MgSn5O6 in P4mm by MACE-MPA-0+D3(BJ) (machine-learned potential) (remark: without LO-TO splitting) -> top zone-centre optical mode 621 cm^-1
Hf4NbMoN6 in Amm2, #38 by PET-OMat-S (machine-learned potential) (remark: without LO-TO splitting) -> top zone-centre optical mode 639 cm^-1
Hf2RePt in P4/mmm, #123 by PBEsol (remark: without LO-TO splitting) -> top zone-centre optical mode 199 cm^-1
AgSbS16F6 in C2/c, at 0.5 GPa by r2SCAN+D3(BJ) (remark: without LO-TO splitting) -> top zone-centre optical mode 648 cm^-1
B2 ScCu by PBEsol (remark: without LO-TO splitting) -> top zone-centre optical mode 194 cm^-1
LiBa2CuO4 in P4/mmm, #123 by MACE-MPA-0 (machine-learned potential) (remark: without LO-TO splitting) -> top zone-centre optical mode 481 cm^-1
MnRu3 in Pmmn by SevenNet-0 (machine-learned potential) (remark: without LO-TO splitting) -> top zone-centre optical mode 253 cm^-1
ScRh4Ga3 in R-3m by MACE-MPA-0 (machine-learned potential) (remark: without LO-TO splitting) -> top zone-centre optical mode 248 cm^-1
ordered Hf0.5Zr0.5Cr2 in P-3m1, #164 by PBEsol (remark: without LO-TO splitting) -> top zone-centre optical mode 341 cm^-1
CaIn2Bi2 in P63/mmc, #194 by HSE06 (remark: without LO-TO splitting) -> top zone-centre optical mode 183 cm^-1
rock-salt InN by r2SCAN (remark: without LO-TO splitting) -> top zone-centre optical mode 283 cm^-1; vs experiment: InN (F-43m): highest zone-centre phonon 457 cm⁻¹ (film, Raman scattering)
C8H10 in Pbca, #61, -4.5% (100) biaxial strain, out-of-plane dimension fixed by rVV10 (remark: without LO-TO splitting) -> top zone-centre optical mode 3341 cm^-1
Co6Cu in C2/m, #12 by MACE-MPA-0 (machine-learned potential) (remark: without LO-TO splitting) -> top zone-centre optical mode 253 cm^-1
Hf2FeN in P63/mmc, #194 by HSE06 (remark: doubtful; without LO-TO splitting) -> top zone-centre optical mode 496 cm^-1
Ni9ZnSn2 in P4/mmm, #123 by PET-OMat-S (machine-learned potential) (remark: without LO-TO splitting) -> top zone-centre optical mode 263 cm^-1
Fe6CoPt2Ni3 in P4mm, #99 by PET-OMat-S (machine-learned potential) (remark: without LO-TO splitting) -> top zone-centre optical mode 270 cm^-1
SiP2O7 in P63/m, -2% biaxial strain in the (0001) plane by PBEsol (remark: without LO-TO splitting) -> top zone-centre optical mode 1264 cm^-1; vs experiment: unstrained SiP2O7 (cubic, Pa-3): highest zone-centre phonon 1234 cm⁻¹ (polycrystal, Ag mode, Raman spectroscopy)
C16H12N2O8PtS4 in P-1, #2, under 2 GPa pressure by HSE06+D3(BJ) (remark: doubtful: the cell isn't fully relaxed; without LO-TO splitting) -> top zone-centre optical mode 3284 cm^-1
anti-Ruddlesden-Popper Sr4Sb2O in I4/mmm by MACE-MPA-0 (machine-learned potential) (remark: without LO-TO splitting) -> top zone-centre optical mode 258 cm^-1
Hf5SnSi2 in I4/mcm by PET-OMat-S (machine-learned potential) (remark: without LO-TO splitting) -> top zone-centre optical mode 340 cm^-1
HfCuGa in P-62m by HSE06 (remark: without LO-TO splitting) -> top zone-centre optical mode 234 cm^-1
YAg2Ga2 in I4/mmm by PET-OMAD-S (machine-learned potential) (remark: without LO-TO splitting) -> top zone-centre optical mode 262 cm^-1
Co5PdNi2 in R3m by EAM (force field) (remark: without LO-TO splitting) -> top zone-centre optical mode 310 cm^-1
SrAuNiBiSb in P4/nmm, #129 by PET-OMat-S (machine-learned potential) (remark: without LO-TO splitting) -> top zone-centre optical mode 222 cm^-1